Calculated properties

1. Mg2InGa3O8 in R-3m: DFT (r2SCAN) conduction-band effective mass 0.29 m₀
2. As2PS3Sc6 in C2/m: hybrid DFT (HSE06) (remark: without LO-TO splitting) maximum zone-center phonon frequency (no LO-TO splitting) 346 1/cm
3. MgSiZn in F-43m, on the lattice of MgZnGa: LDA (VWN) N(E) within ~0.2 eV of E_F 0.194 states/eV per atom, average Fermi velocity 7.898 10⁵ m/s
4. AlGa4Ni6Tl in I4/mmm: DFT (PBEsol) heat of formation -0.3 eV per atom
5. CrMo2W in F-43m, -1.5% biaxial strain in the (001) plane: DFT (r2SCAN) (remark: without LO-TO splitting) maximum zone-center phonon frequency (no LO-TO splitting) 281 1/cm
6. CsF4TlZn in I4mm, +1% uniaxial strain along [001]: DFT (PBEsol) wavenumber of the lowest-lying optical phonon at the Brillouin zone centre (negative if imaginary) 32.01 1/cm, average high-frequency dielectric constant 2.951, n_∞ (orientational average) 1.718, Δn (n_e − n_o) -0.047
7. Al4CdO8Zn in R3m: PET-MAD-S 1.6 (machine-learned potential) C44 57.80 GPa, polycrystalline Poisson's ratio ν (Hill average) 0.329, isotropic aggregate V_P 7.711 km s⁻¹, transverse sound velocity v_t of the polycrystalline aggregate 3.896 km s⁻¹, Debye temperature from elastic wave velocities 602.1 K
8. Sr2Cu2MgO2Se2 in I4/mmm: DFT (PBEsol) heat of formation -1.7 eV per atom
9. Ca3GaZn2 in P4/mmm, +1% biaxial strain in the (100) plane: rev-vdW-DF2 N(E) within ~0.2 eV of E_F 0.544 states/eV per atom, E_strain 0.834 meV per atom, ⟨σ_∥⟩ (tension positive) 0.694 GPa
10. Hf2CN in Pmma: DFT (r2SCAN) atomic volume 12 A^3/atom
11. BrClFr3H in C2/m: AM05 heat of formation -1.2 eV per atom
12. GaMnPt2 in P4/mmm: DFT (r2SCAN) (remark: not the ground state) calculated VBM–CBM gap 0.0 eV
13. Ti2VMoN2 in Imm2, -3% uniaxial strain along [001], other dimensions held: MACE-MPA-0 (machine-learned potential) wavenumber of the lowest-lying optical phonon at the Brillouin zone centre (negative if imaginary) 158.9 1/cm
14. Al3La4Ni in Pmm2, on the lattice of La4NiGa3: SG4 N(E) within ~0.2 eV of E_F 1.067 states/eV per atom
15. CCu2NV4 in P-3m1: DFT (r2SCAN) phonon resistivity ρ_ph perpendicular to c at room temperature 67.25 μΩ cm, c-axis resistivity due to electron-phonon scattering at room temperature 42.95 μΩ cm, EPC constant λ 0.785, mean free path of electrons at room temperature 2.101 nm
16. AlCu in P2/m: DFT (r2SCAN) Cu-site bond length averaged over the 12 nearest neighbours 2.651 Å
17. AuI2Rb3 in Immm: SG4 wavenumber of the lowest-lying optical phonon at the Brillouin zone centre (negative if imaginary) 29.92 1/cm
18. CLaTi in Pmmn: PET-OMat-S (machine-learned potential) (remark: without LO-TO splitting) maximum zone-center phonon frequency (no LO-TO splitting) 535 1/cm
19. S2TeZn3 in P3m1: LDA+SOC (remark: doubtful: it includes the strain energy of another functional's geometry) heat of formation -0.6 eV per atom
20. N2RuW in P3m1: PBEsol+DMFT calculated VBM–CBM gap 0.0 eV
21. F3Ge3O4P in P1: DFT (r2SCAN) static dielectric constant ε_0 9
22. NaGaGeS4 in I-4: SCAN reciprocal of the direction-averaged inverse hole effective mass 0.899 m₀
23. Hg4MgSeTe4 in Imm2: PET-OMat-S (machine-learned potential) heat of formation -0.3 eV per atom
24. Hg3In3As2PSe3 in Cm, +1.5% biaxial strain in the (010) plane: DFT (r2SCAN) (remark: without LO-TO splitting) maximum zone-center phonon frequency (no LO-TO splitting) 309 1/cm
25. M-type LuTaO4 in C2/c: PET-OMAD-S (machine-learned potential) Voigt–Reuss–Hill shear modulus 63.88 GPa, Hill-averaged Young's modulus 166.1 GPa, polycrystalline Poisson's ratio ν (Hill average) 0.300, isotropic aggregate V_P 4.765 km s⁻¹, transverse sound velocity v_t of the polycrystalline aggregate 2.547 km s⁻¹, Debye temperature from elastic wave velocities 372.0 K
26. Ba2Ga3Si in P6/mmm, -2% biaxial strain in the (11-20) plane: DFT (r2SCAN) N(E) within ~0.4 eV of E_F 0.434 states/eV per atom, E_strain 7.907 meV per atom, ⟨σ_∥⟩ (tension positive) -2.327 GPa
27. BeCd4S6Zn in Cm: GW (G0W0@r2SCAN) calculated VBM–CBM gap 2.9 eV
28. Al2Ga3La in P-3m1: WC atomic volume 20 A^3/atom
29. cubic ruthenium ditelluride, at 1 GPa: DFT (PBEsol) calculated VBM–CBM gap 0.0 eV [lab value: RuTe2 (Pa-3) at ambient pressure: band gap = 0.39 eV (single crystal, optical absorption)]
30. LaMo2N6Y in Pm, +1.2% uniaxial strain along [001]: DFT (PBEsol) (remark: doubtful) static dielectric constant ε_0 25
31. Fe3Ti2Si in P-3m1: DFT-LDA atomic volume 11 A^3/atom
32. CaNSnY2 in P4/mmm: DFT (r2SCAN) resistivity ρ at 300 K 37 μΩ cm